HSE predicts that Heusler FeCo2Ge (#225) has a magnetic moment per atom of 1.50 μ_B/atom. Measurements on it find a saturation moment per atom of 1.385 μB (full-Heusler).
r²SCAN0 gives calcium copper oxide (Ca2CuO3) (#71) (remark: in its own antiferromagnetic order) a magnetic moment per atom of 0.00 μ_B/atom.
r²SCAN+rVV10 predicts that EuF2 (Fm-3m) has a magnetic moment per atom of 2.33 μ_B/atom.
MS2 predicts that MnI2 (P-3m1) (remark: in its own antiferromagnetic order) has a magnetic moment per atom of 0.00 μ_B/atom.
HSEsol gives spinel Cr2CdSe4 a magnetic moment per atom of 0.86 μ_B/atom. In the lab, it shows a saturation moment per atom of 0.8543 μB (magnetometry).
r²SCAN+rVV10 gives rhombohedral FeCuO2 (remark: in its own antiferromagnetic order) a magnetic moment per atom of 0.00 μ_B/atom. In the lab, it shows a saturation moment per atom of 1.25 μB (delafossite, rhombohedral, powder, in a saturating field, 8 K, pulsed-field magnetization).
PBE+D3 gives rock salt YbP a magnetic moment per atom of 0.00 μ_B/atom.
SCAN predicts that barium manganese arsenide (BaMn2As2) (#139) (remark: in its own antiferromagnetic order) has a magnetic moment per atom of 0.00 μ_B/atom.
r²SCAN+D4 gives iridium silicide (IrSi3) (#186) a magnetic moment per atom of 0.00 μ_B/atom.
HSE gives Cu2CaBa2Tl2O8 (#139) (remark: in its own antiferromagnetic order) a magnetic moment per atom of 0.00 μ_B/atom.
vdW-DF-cx gives cesium silver fluoride (Cs2AgF4) (#64) (remark: in its own antiferromagnetic order) a magnetic moment per atom of 0.00 μ_B/atom. When it is measured, the saturation moment per atom is 0.1286 μB (saturation magnetization).
LDA predicts that magnetite (Fe3O4) (Fd-3m) has a magnetic moment per atom of 0.53 μ_B/atom. Measurements on it find a saturation moment per atom of 0.586 μB (inverse spinel, low temperature).